* C15 HfZn2 (space group Fd-3m): PBE lattice constant a 7.342 Å; vs lab value: a = 7.32 Å (experimental value quoted from Drašner and Blažina)
* GaS, 2D sheet: HSE06@PBE calculated widest gap near the Fermi level 3.234 eV, calculated gap between filled and empty levels 3.234 eV
* low quartz (SiO₂): AM05 calculated smallest direct gap 6.058 eV; vs lab value: SiO2 (P42/mnm): optical gap 8.75 eV (single crystal, 290 K, optical absorption threshold)
* Zr4Co7Si6 (space group Im-3m), neutral Zr vacancy, 34-atom cell, from the pure elements: PET-OMat-S (machine-learned potential) defect formation energy 3.82 eV